First-principles data

DFT-r2SCAN gives Pt substituting for Pd (site 2 of 3) in Pd3Cu3In2 [Pmmm] (1 in 12) a lattice constant a of 3.971 Å, a b-axis length of 3.970 Å, a cell parameter along the c axis of 7.578 Å, an avg. dopant–NN distance (12 neighbors) of 2.753 Å and a change in average atomic volume of 0.085 %. DFT-r2SCAN predicts that zinc incorporated on the indium sublattice (next to 4 As) in In₅As₃S₃ [Pm, #6] (1 of 15 replaced) has a ΔE_sub of 0.74 eV. Measurements on LiLa2RuO6 (P21/c) find an ordered moment of 2.2 μB (for Ru, give or take 0.2, by neutron diffraction). r2SCAN+rVV10 predicts that double perovskite LiLa₂RuO₆ (remark: not the ground state) has a largest single-site spin moment (m_max) of 1.736 μ_B. DFT-PBEsol gives calcium incorporated on the strontium sublattice (14-fold site) in Sr₃Pd [Cmcm, #63] (1 of 18 replaced) a DOS within ~0.4 eV of E_F of 0.689 states/eV per atom. DFT (LDA) gives a (111)-oriented L12 Cu₃Zn surface (6.3 Å slab) a vacuum work function of 4.92 eV. DFT-r2SCAN predicts that CdPb₃S₄ [Pm3̄m, #221] (remark: doubtful: it includes the strain energy of another functional's geometry) has a ΔE_mix vs. Fm3̄m PbS and Fm3̄m CdS of 52.63 meV per atom. DFT-HSE06 predicts that the (010) surface of La2GaAl5 [Amm2] (16.5 Å film) has a theoretical band gap E_g of 0.00 eV. rev-vdW-DF2 gives a (100)-oriented arsenopyrite-type RhP₂ surface (15.8 Å slab) an electron affinity (EA) of 5.34 eV. DFT-r2SCAN gives a neutral tungsten monovacancy in TaWMo₂ [P4/mmm, #123] (relative to the pure elements, supercell of 32 atoms) a defect formation energy of 4.62 eV. DFT-PBEsol gives the (010) surface of Au2Cu [Pnma] (8.0 Å film) a mean nearest-neighbour distance of 2.623 Å, an extent of the slab's atomic coordinates along the surface normal of 6.240 Å and a minimum interatomic distance of 2.613 Å. HISS+SOC gives InSb3S6 [P21/m] a theoretical lowest direct band-gap energy E_dir of 1.568 eV and an orientationally averaged effective hole mass (harmonic average) of 0.918 m_e. DFT-HSE06 predicts that a (100)-oriented slab of HfNbAg (≈8 Å thick, Ag → Li substitution at the outermost Ag sites) has a DOS within ~0.2 eV of E_F of 0.619 states/eV per atom. DFT-r2SCAN predicts that a sheet of ZrSnSe4 has an electron affinity (EA) of 5.57 eV. PET-OMat-S (machine-learned potential) gives a (112̄0)-oriented YMnC₂ surface [P6₃/mmc, #194] (8.4 Å slab) a γ_surf of 1.67 J m⁻². PBEsol+D3(BJ) predicts that Sb substituting for Si in LiGaSi2O6 [C2/c] (1 in 8) has a net μ_spin per cell of 1 μ_B and a largest single-site spin moment (m_max) of 0.313 μ_B. mBEEF gives PdAg₄Sn [C2/m, #12] a DOS within ~0.2 eV of E_F of 0.304 states/eV per atom.